First-principles data

We ran GGA-PBEsol on Ti3VO8 (C2/m) (+1.5% biaxial strain in the (100) plane, other dimensions held) and found that its largest local magnetic moment (spin contribution) is 0.687 Bohr magnetons, its strain-induced change in total energy is 7.510 meV atom⁻¹ and its ⟨σ∥⟩ (tension positive) is 7.758 GPa.

When CdNiFe4O8 (R3m) is calculated with PBE+U, the largest local magnetic moment (spin contribution) is 4.280 Bohr magnetons.

We ran GGA-PBE on W6Fe2Co4B (Fd-3m) and found that its largest local magnetic moment (spin contribution) is 0.000 Bohr magnetons.

We ran r²SCAN on BiMn2Ba5O10 (I4/mmm, #139) and found that its largest local magnetic moment (spin contribution) is 3.420 Bohr magnetons.

We ran PBE+U on Ni3LiRb2F12 (C2/m, #12) and found that its largest local magnetic moment (spin contribution) is 1.070 Bohr magnetons.

When calcium ruthenium trioxide (CaRuO3) (Imma, #74) is calculated with HSEsol, the largest local magnetic moment (spin contribution) is 1.157 Bohr magnetons.

When Co3Zr3Ge2Si (P-6, #174) is calculated with LDA (remark: doubtful), the largest local magnetic moment (spin contribution) is 0.000 Bohr magnetons.

We ran GGA-PBE on CdMnTe2 (Pmmm) and found that its largest local magnetic moment (spin contribution) is 4.106 Bohr magnetons.

We ran LDA on a two-dimensional structure of NiZn3Br8 and found that its largest local magnetic moment (spin contribution) is 1.357 Bohr magnetons.

We ran r²SCAN on V7Ba4O16 (I-43m, #217) and found that its largest local magnetic moment (spin contribution) is 1.720 Bohr magnetons.

When ordered Ba0.5Sr0.5MnO3 (Fm-3m, #225) is calculated with r²SCAN (remark: not the ground state), the largest local magnetic moment (spin contribution) is 2.763 Bohr magnetons.

When NiBaRbO3 (Cmce, #64) is calculated with r²SCAN, the largest local magnetic moment (spin contribution) is 1.770 Bohr magnetons.

When Li2MnO2 (P-3m1) is calculated with mBJ, the largest local magnetic moment (spin contribution) is 4.617 Bohr magnetons.

We ran PBE+U on MgCoMo2O8 (C2/m) and found that its largest local magnetic moment (spin contribution) is 2.740 Bohr magnetons.

We ran GGA-PBE on Ni8Fe3Si5 (Pm-3m, #221) and found that its largest local magnetic moment (spin contribution) is 2.670 Bohr magnetons.

When VNiLi2F7 (Imma, #74) is calculated with r²SCAN, the largest local magnetic moment (spin contribution) is 1.870 Bohr magnetons.

When VCa3O4 (Pm-3m, #221) is calculated with revPBE, the largest local magnetic moment (spin contribution) is 2.541 Bohr magnetons.

When Mn5Li4Sb3O16 (Cm, #8) is calculated with PBE+U, the largest local magnetic moment (spin contribution) is 4.610 Bohr magnetons.

We ran PBE+U on CoBaP2O7 (P-1, #2) and found that its largest local magnetic moment (spin contribution) is 2.750 Bohr magnetons.

We ran vdW-DF-C09 on NiMnP2S6 (C2, #5) and found that its largest local magnetic moment (spin contribution) is 4.217 Bohr magnetons.

We ran LDA on olivine lithium cobalt phosphate (under uniaxial strain of +1.5% in the [010] direction) and found that its largest local magnetic moment (spin contribution) is 2.561 Bohr magnetons. Experiment gives unstrained LiCoPO4 (olivine, orthorhombic, Pnma) an ordered moment of 3.54 μB (single crystal, for Co, 2 K, single-crystal neutron diffraction).

When Mn2Y3Si3 (Cmcm, #63) is calculated with GGA-PBE, the largest local magnetic moment (spin contribution) is 2.760 Bohr magnetons.

We ran r²SCAN on Cr2Bi2Cu2O9 (P21/c, #14) and found that its largest local magnetic moment (spin contribution) is 1.790 Bohr magnetons.

We ran r²SCAN on RuNiLa2O6 (P21/c, #14) and found that its largest local magnetic moment (spin contribution) is 1.600 Bohr magnetons.